With HSE06, we obtain for Mg3BeO4 (Cm) a calculated E_gap of 6.13 eV.
With DD-r2SCANH, we obtain for AlVO4 (Cmcm) a calculated E_gap of 5.89 eV.
With r²SCAN, we obtain for FeInO3 (R3m) a calculated E_gap of 1.28 eV.
With HSE06, we obtain for BiMnO2F (Cm) a calculated E_gap of 2.22 eV.
Calculations on trigonal Bi2CaTeSe3 (P3m1) with r²SCAN yield a calculated E_gap of 0.31 eV.
With HSE06, we obtain for orthorhombic Re2Ti2Ba5O13 (Cmcm) a calculated E_gap of 1.20 eV.
Calculations on Pb2HgF6 (Cmce) with GW (G0W0 from r2SCAN) yield a calculated E_gap of 5.13 eV.
Calculations on monoclinic Be2SiON2 (C2) with r²SCAN yield a calculated E_gap of 4.66 eV.
With revTPSS, we obtain for orthorhombic GaFeCo2 (Cmcm) a calculated E_gap of 0.00 eV. Measurements on GaFeCo2 (Fm-3m) find a band gap of 0 eV (metallic, no gap).
Calculations on tetragonal Al4Pt5Rh2La (I4/mmm) with r²SCAN yield a calculated E_gap of 0.00 eV.
Calculations on PbCd3O2(OH)4F2 (P2/m) with GW (G0W0 from HSE06) yield a calculated E_gap of 3.01 eV.
Calculations on MnNiRhAl2 (I4mm) with r²SCAN yield a calculated E_gap of 0.00 eV.
Calculations on rhombohedral ordered Sb2Se2.5S0.5 (R-3m) with r2SCAN+rVV10 (remark: without spin-orbit coupling) yield a calculated E_gap of 0.12 eV.
With r2SCAN+U, we obtain for trigonal Sc6CoCu5O13 (P3m1) a calculated E_gap of 0.38 eV.
With DD-r2SCANH with spin-orbit coupling, we obtain for monoclinic Cs5Ge2TeS6 (C2/m) a calculated E_gap of 2.80 eV.
Calculations on monoclinic IrLuO4 (P21/c) with r²SCAN yield a calculated E_gap of 0.45 eV.
Calculations on SrTcO3 (I4/mcm) with r²SCAN yield a calculated E_gap of 1.25 eV.
With r²SCAN, we obtain for orthorhombic ReLuN3 (Pnma) a calculated E_gap of 0.00 eV.
Calculations on rhombohedral GaSb2 (R-3m) with r2SCAN+rVV10 yield a calculated E_gap of 0.00 eV.
With r2SCAN+rVV10, we obtain for orthorhombic Cr2NiRb2Te4 (Fmmm) a calculated E_gap of 0.58 eV.
Calculations on hexagonal Be2SiC2 (P63mc) with r2SCANh yield a calculated E_gap of 2.93 eV.
With r²SCAN, we obtain for cubic ZnRu4Cr3 (Im-3m) a calculated E_gap of 0.00 eV.
Calculations on orthorhombic Ti3ScN5 (Pbam) with r²SCAN yield a calculated E_gap of 0.08 eV.
With r2SCAN+U, we obtain for monoclinic Ga2In2FeZnO7N (Cm) a calculated E_gap of 1.77 eV.
Calculations on tetragonal Cs2SbBrCl5 (I41/amd) with HSEsol yield a calculated E_gap of 0.68 eV.
Calculations on trigonal Cr2ScMnTe6 (P-31m) with r2SCANh yield a calculated E_gap of 0.00 eV.
Calculations on cubic Sc2GeSe4 (Fd-3m) with GW (G0W0 from HSE06) yield a calculated E_gap of 1.47 eV.
With r2SCAN+rVV10, we obtain for rhombohedral Bi2VLu (R-3m) a calculated E_gap of 0.00 eV.
With DD-RSH-CAM with spin-orbit coupling, we obtain for hexagonal Y2SrO4 (P-6) a calculated E_gap of 6.15 eV. In experiments on Y2SrO4 (Pnma), the band gap is 6.1 eV (vacuum-ultraviolet reflectance).
Calculations on tetragonal MgPNS2 (I41/a) with r2SCAN+rVV10 yield a calculated E_gap of 3.74 eV.
With r2SCAN+rVV10, we obtain for triclinic Ga3P4 (P-1) a calculated E_gap of 0.00 eV.
Calculations on tetragonal SnInNaO4 (P4122) with HSE06 yield a calculated E_gap of 3.57 eV.